First-principles data

Compound; Symmetry; Case; Functional; Atomic volume [Å3/atom]; observed
TaWSi₄; Cmmm, No. 65; -0.75% uniaxial strain along [001]; r²SCAN; 13.8; -
ZrHfS4; P4/mmm; -; GGA-PBE; 20.2; -
InCu₇O₄; C2/m, No. 12; +2.4% biaxial strain in the (001) plane; MACE-MPA-0 (machine-learned potential); 14.6; -
face-centered cubic Pt; -; -; LDA; 14.7; volume 15.09 Å³/atom (diffraction)